{"formula": "MgGeN2", "sg": "R3m", "xc": "PET-OMat-S (machine-learned potential)", "cell volume per atom [Å^3/atom]": 12.3}
{"formula": "ordered Mg0.5Zn0.5Se0.25Te0.75", "sg": "Pmm2", "xc": "PET-OMAD-S+D3(BJ) (machine-learned potential)", "cell volume per atom [Å^3/atom]": 27.8}
{"formula": "zirconium dioxide (ZrO2)", "sg": "Pnma", "xc": "PBEsol", "cell volume per atom [Å^3/atom]": 21.0, "experimental value": "ZrO2 (P21/c): volume = 11.70 Å³/atom (diffraction)"}
{"formula": "NiZnAl2", "sg": "P21/m", "xc": "PBE", "cell volume per atom [Å^3/atom]": 14.3}
{"formula": "EuZn3", "sg": "Fm-3m", "xc": "MACE-MPA-0 (machine-learned potential)", "cell volume per atom [Å^3/atom]": 20.2}
{"formula": "CsTlTiF6", "sg": "P3m1", "xc": "LDA", "remark": "doubtful: it relaxed to a cell whose proportions differ from the given one's by over 8%", "cell volume per atom [Å^3/atom]": 15.6}
{"formula": "ordered PbHf0.5Zr0.5O3", "sg": "R3m", "xc": "PBE", "cell volume per atom [Å^3/atom]": 14.8}
{"formula": "copper hydride (CuH)", "sg": "P63mc", "xc": "PBEsol", "cell volume per atom [Å^3/atom]": 7.8, "experimental value": "volume = 8.36 Å³/atom (diffraction)"}